DFT results

At the PBEsol level, β-PbO2 (space group P42/mnm) shows a density of 9.306 g/cm^3, an average nearest-neighbour interatomic distance of 2.174 angstrom, an a-axis lattice constant of 4.999 angstrom, a unit cell dimension c of 3.416 angstrom and a mean distance between the lead site and the 6 closest atoms of 2.181 angstrom. In the lab, it shows a density of 9.375 g/cm³ (β, single crystal) and a = 4.941, c = 3.374 Å (plattnerite).

According to PBE, HfSi3C2Ge2 (space group P3m1) (at 4 GPa) has an average volume per atom of 14.6 Å³ per atom.

According to r²SCAN, ordered Ba0.5Ca0.5F2 (space group P4/mmm, No. 123) (+3% biaxial strain in the (001) plane) has a strain along the (001) plane normal of -2.052 %.

At the PBE level, a sheet of RhO2 (on the lattice of PtO2) shows a density of states N(E) averaged over approximately EF ± 0.2 eV of 0.992 states/eV per atom.

At the PBE+D3(BJ) level, In9Al2GaTe3Se9 (space group P31m, No. 157) (-1% biaxial strain in the (0001) plane) shows an a-axis lattice constant of 6.924 angstrom, a unit cell dimension c of 17.00 angstrom, a density of 5.295 g/cm^3, an average nearest-neighbour interatomic distance of 2.647 angstrom, a distance from gallium to the closest atom in its first coordination shell of 2.627 angstrom and a maximum distance from Ga to its first-shell neighbors of 2.681 angstrom.

At the LDA level, PdNiGeSi (space group Pmc21) (+1.2% uniaxial strain along [100]) shows a density of states N(E) averaged over approximately EF ± 0.2 eV of 0.242 states/eV per atom, a strain energy of 0.708 meV/atom and a uniaxial stress (+ tensile, − compressive) of 1.376 GPa.

According to PET-MAD-S 1.6 (machine-learned potential), Pd2Ni2AuIn5 (space group Pm, No. 6) (+2% biaxial strain in the (001) plane) has a strain energy of 6.141 meV/atom and an average in-plane normal stress (+ tensile, − compressive) of 2.571 GPa.

At the rSCAN level, Ge5SiN8 (space group R-3m) shows an electron effective mass m* of 0.39 mₑ.

According to PBEsol, NaTaO3 (space group R-3) has a lowest zone-center optical phonon frequency (negative if imaginary) of 112.2 cm⁻¹.

At the PBEsol level, Pt2Pd2GeSi3 (space group Pm, No. 6) (-1.5% uniaxial strain along [001]) shows a density of states N(E) averaged over approximately EF ± 0.4 eV of 0.249 states/eV per atom, a strain energy of 1.806 meV/atom and a uniaxial stress (+ tensile, − compressive) of -2.394 GPa.

According to MACE-MPA-0 (machine-learned potential), ordered NbAs0.5P0.5 (space group Pc, No. 7) (+0.75% uniaxial strain along [001]) has an average volume per atom of 16.6 Å³ per atom.

At the PBE level, α-NbPd3 (-0.8% biaxial strain in the (100) plane) shows an average volume per atom of 15.5 Å³ per atom. Measurements on unstrained NbPd3 (I4/mmm) find a volume of 14.90 Å³/atom (diffraction).